Computed values

Experiment gives Cs2CdGe3S8 (P212121) a band gap of 3.38 eV (orthorhombic). Calculations on orthorhombic Cs₂CdGe₃S₈ (P2₁2₁2₁) with DFT-PBEsol yield a computed band gap of 2.30 eV.
In experiments on CdIn2Te4 (I-4), the band gap is 1.26 eV. Calculations on defect chalcopyrite CdIn₂Te₄ (on the r2SCAN+rVV10 structure) with r²SCANh yield a computed band gap of 1.82 eV.
Experiment gives Na3Sn2ClF6 (R-3c) an optical gap of 3.88 eV (UV-vis-NIR diffuse reflectance edge). Calculations on rhombohedral Na₃Sn₂ClF₆ (R-3c) (on the r2SCAN structure) with PBEsol-1/2 yield a computed band gap of 4.82 eV.
Calculations on monoclinic CaB₃O₃(OH)₅·4H₂O (P2₁/c) with r²SCANh yield a computed band gap of 6.58 eV.